First-principles data

Calculations on CaCO3 (space group Pnma) (+0.8% biaxial strain in the (001) plane) with HSE06@PBE yield a calculated energy gap of 7.06 eV.

Calculations on MoWO6 (space group Amm2, No. 38) (+3% [010] uniaxial strain) with GW (G0W0@PBE) yield a calculated energy gap of 2.84 eV.

Calculations on Cu3As (space group I-43d, No. 220) with PBE+D3(BJ) yield a calculated energy gap of 0.00 eV.

Experimentally, Nb2O5 (amorphous) has a band gap of 3.4 eV. With AM05, we obtain for Nb2O5 (space group Pmmn, No. 59) a calculated energy gap of 2.18 eV.

With HSE06@PBE, we obtain for SnZrSr2O6 (space group I4/m, No. 87) a calculated energy gap of 6.05 eV.

With GGA-PBE, we obtain for TaHgO3 (space group Pm-3m, No. 221) a calculated energy gap of 0.00 eV.

With HSEsol, we obtain for cubic CaCsCl3 ((110) biaxial strain, ε = -1.5%) a calculated energy gap of 6.55 eV.

Calculations on AgNbZrLi (space group Pmm2, No. 25) ((100) biaxial strain, ε = +2%) with optB88-vdW yield a calculated energy gap of 0.00 eV.

With PBE0@PBE, we obtain for Ga6PAs5 (space group P3m1, No. 156) a calculated energy gap of 2.02 eV.

With GGA-PBEsol, we obtain for GaPtCa (space group Pnma, No. 62) (+1% [100] uniaxial strain) a calculated energy gap of 0.00 eV.

In experiments on HgS (F-43m), the optical gap is 0.54 eV (film, absorption edge from transmission and reflection). With AM05, we obtain for beta-HgS (space group F-43m, No. 216) a calculated energy gap of 0.00 eV.

With GGA-PBE, we obtain for RhRu (space group P2/m, No. 10) (at the lattice parameters of RuCo) a calculated energy gap of 0.00 eV.

Calculations on WMoTe4 (space group P-6m2) with GW (G0W0@PBE) yield a calculated energy gap of 1.05 eV.

With r²SCAN, we obtain for Ru3PdSiGe3 (space group Pm, No. 6) a calculated energy gap of 0.00 eV.

Calculations on Ag3V (space group Pm-3m, No. 221) (uniaxial ε_[111] = +1%, ε_⊥ = 0) with GGA-PBE yield a calculated energy gap of 0.00 eV.

Calculations on SnSi2O6 (space group C2) (on the lattice of GeSi2O6) with HSE06@PBE yield a calculated energy gap of 5.28 eV.

With DFT-LDA, we obtain for AgYO2 (space group P63/mmc) a calculated energy gap of 2.61 eV.

Calculations on MgSiSb2 (space group Pna21, No. 33) with PBE+D3(BJ) yield a calculated energy gap of 0.84 eV.

With HSE06@PBE, we obtain for NaAsF4 (space group R-3m, No. 166) a calculated energy gap of 5.43 eV.

Calculations on Zr4SSeTe6 (space group Pm, No. 6) with WC yield a calculated energy gap of 0.00 eV.

With PBEsol0, we obtain for LaAsS3 (space group P21/m, No. 11) a calculated energy gap of 2.89 eV.

Calculations on Ti3ZrSi2Ge2 (space group Pm, No. 6) ((010) biaxial strain, ε = -0.8%) with DFT-LDA yield a calculated energy gap of 0.00 eV.

In experiments on unstrained HfOs2 (P63/mmc), the band gap is 0 eV (a metal, no gap). With r²SCAN, we obtain for HfOs2 (space group P63/mmc) (+0.75% uniaxial strain along [11-20]) a calculated energy gap of 0.00 eV.

With HSE, we obtain for TiZrPb2O6 (space group Pmm2, No. 25) ((010) biaxial strain, ε = +1.2%) a calculated energy gap of 3.71 eV.